Calculated properties

| crystal | symmetry | case | measured | method | remark | result |
|---|---|---|---|---|---|---|
| intermetallic La2Pd4Ga3Al3 | P6/mmm | - | - | PET-OMat-S (machine-learned potential) | - | second-order elastic constant C44 50.60 GPa |
| YRh3C | Pm-3m | +3% uniaxial strain along [111] | - | GGA-PBE | - | strain energy per atom 8.376 meV per atom; longitudinal stress in uniaxial tension (+) or compression (−) 6.163 GPa |
| GaAl2N3 (gallium aluminum nitride) | P3m1 | - | - | GGA-PBE | - | mean atomic volume 11.0 Å3/atom |
| LiInO2 (lithium indium oxide) | I41/amd | +1.2% isotropic strain within the (001) plane | - | GGA-PBEsol | - | calculated minimum direct energy gap 2.490 eV |
| ZnGe2O3 | - | atomically thin sheet | - | HSE06 hybrid DFT | - | calculated energy band gap 3.05 eV |
| Mn3OF5 | P-1 | - | - | GGA-PBE | not the ground state | D(E) averaged from about 0.4 eV below to about 0.4 eV above EF 0.176 states/eV per atom; near-EF spin polarization 99.98 %; largest atomic spin magnetic moment 4.567 μB |
| cementite (iron carbide) | - | - | - | LAK | - | D(E) averaged from about 0.4 eV below to about 0.4 eV above EF 0.548 states/eV per atom; near-EF spin polarization -33.58 %; largest atomic spin magnetic moment 2.704 μB |
| Ho3Gd2Mn15 | R-3m | - | - | PBE+U | - | a-axis lattice constant 5.858 Å; cell length c 35.11 Å |
| Sc2GeSiO7 | Cm | - | - | DFT-LDA | - | average electron effective mass 2.22 m₀ |
| rock-salt scandium antimonide | - | ε_[001] = +2%, uniaxial | unstrained ScSb (Fm-3m): volume = 24.87 Å³/atom (diffraction) | LAK | - | mean atomic volume 26.8 Å3/atom |
| LaTeCl | P4/nmm | ε_[110] = -3.6%, uniaxial | - | GGA-PBEsol | - | strain energy per atom 12.93 meV per atom; longitudinal stress in uniaxial tension (+) or compression (−) -4.326 GPa |
| Ba2HfVS6 (barium hafnium vanadium sulfide) | P-3m1 | - | - | GGA-PBEsol | - | E_form -1.64 eV atom⁻¹ |